At the PBEsol level, Ba5SSe4 (Immm) (+2.4% uniaxial strain along [010]) shows a strain energy of 5.055 meV per atom and a uniaxial stress σ (positive in tension) of 1.867 GPa. According to vdW-DF-cx, triclinic PtTeCl2 (P-1) has a formation energy per atom of -0.55 eV/atom. According to LDA (VWN), AgCu2Al (P-6m2) has a density of electronic states g(E) within roughly 0.2 eV on either side of the Fermi level of 0.220 states/eV per atom and a mean magnitude of the group velocity on the Fermi surface of 9.518 10⁵ m/s. At the PBEsol+SOC level, Na2CoSnI6 (R3) shows a largest atomic spin magnetic moment of 1.944 μB and a maximum on-site orbital magnetic moment (absolute value) of 0.285 μB. At the r²SCAN level, monoclinic In2S3 (C2/m) (remark: without LO-TO splitting) shows a highest Γ-point phonon frequency of 311 cm⁻¹. As measured, In2S3 (beta, I41/amd) has a highest zone-centre phonon of 368 cm⁻¹ (300 K, Raman). According to MACE-MPA-0 (machine-learned potential), tetragonal Cs2SCl4IBr (I4mm) has a volume of 37.2 A^3/atom. At the PBEsol+DMFT level, trigonal HfTi2Te6 (P-31m) shows a maximum long-time d-shell magnetic moment in the paramagnetic phase of 0.124 μB, a maximum equal-time d-shell moment of 1.532 μB and a mass enhancement m*/m of 1.127. At the r²SCAN level, tetragonal Ti5Ru3 (P4/mmm) shows a room-temperature resistivity of 20.0 μΩ-cm. According to r²SCAN, AgAlTe2 (P42/m) has a direction-averaged hole mass mh (harmonic mean) of 0.640 m₀. According to PBEsol, rhombohedral CsRb2Na3Sb2 (R-3m) has a polycrystalline shear modulus in the Voigt-Reuss-Hill approximation of 5.97 GPa, a Hill-averaged Young's modulus of 15.22 GPa, a C11 of 18.80 GPa, a C12 of 5.91 GPa and a C13 of 6.85 GPa. According to PBEsol, cubic NbO (Pm-3m) (-1% uniaxial strain along [111]) has a density of electronic states g(E) within roughly 0.2 eV on either side of the Fermi level of 0.375 states/eV per atom, a directionally averaged bare plasma frequency of 5.593 eV, a free-carrier plasma energy in the ab plane of 5.591 eV, a ħω_p,c of 5.596 eV, a (ρλ)_avg over directions of 10.04 10⁻¹⁶ Ω m² and a product of resistivity and electron mean free path in the ab plane of 10.00 10⁻¹⁶ Ω m². According to PET-MAD-S 1.6 (machine-learned potential), orthorhombic Sr2CuO3 (Immm) (+2% uniaxial strain along [001], other dimensions held) has a strain energy of 3.572 meV per atom and a uniaxial stress σ (positive in tension) of 3.804 GPa. At the PET-MAD-S 1.6+D3(BJ) (machine-learned potential) level, Mg3ZnO4 (R-3m) (-1.6% uniaxial strain along [1-100]) shows an isotropic average of the lattice thermal conductivity tensor at 300 K of 14.52 W/m·K, a lattice contribution to the thermal conductivity normal to the c axis at 300 K of 18.08 W/m·K, a c-axis κ_lat at 300 K of 7.418 W/m·K and a κl,avg (300 K, no isotope scattering) of 15.32 W/m·K. According to PBEsol+D3(BJ), orthorhombic LaAgZnGa2 (F222) has a density of electronic states g(E) within roughly 0.4 eV on either side of the Fermi level of 0.422 states/eV per atom. At the HLE17 level, triclinic MgGa2SeSTe2 (P1) (remark: doubtful) shows a direction-averaged hole mass mh (harmonic mean) of 0.465 m₀. According to PBEsol, hexagonal ScInSe2 (P6_3/mmc) (+2% biaxial strain in the (0001) plane, other dimensions held) (remark: without LO-TO splitting) has a highest Γ-point phonon frequency of 277 cm⁻¹. At the PBEsol level, tetragonal La2ScAg (P4mm) shows a θD^el of 199.0 K. According to PBEsol, trigonal In2GaNAs2 (P3m1) has a θD^el of 269.9 K. According to MACE-MPA-0 (machine-learned potential), tetragonal SrPdAuSi2 (I-4m2) (+1.2% uniaxial strain along [110]) (remark: without LO-TO splitting) has a highest Γ-point phonon frequency of 314 cm⁻¹. At the r²SCAN level, trigonal Ba2SrS3 (P-3m1) shows a volume of 31.2 A^3/atom. According to HSE06, monoclinic SnTiSe2Te2 (P2/m) has a calculated Eg of 0.00 eV. At the optB88-vdW level, tetragonal Pd5GaP (P4/mmm) shows a formation energy per atom of -0.51 eV/atom. According to PET-MAD-S 1.6 (machine-learned potential), MgZn4S5 (I-4m2) has a polycrystalline shear modulus in the Voigt-Reuss-Hill approximation of 30.76 GPa, a Hill-averaged Young's modulus of 80.78 GPa, a C11 of 122.6 GPa, a C12 of 33.01 GPa, a C13 of 59.59 GPa and a C33 of 98.29 GPa. At the optB88-vdW level, orthorhombic Cu2IrAg (Pmmm) shows a volume of 14.2 A^3/atom.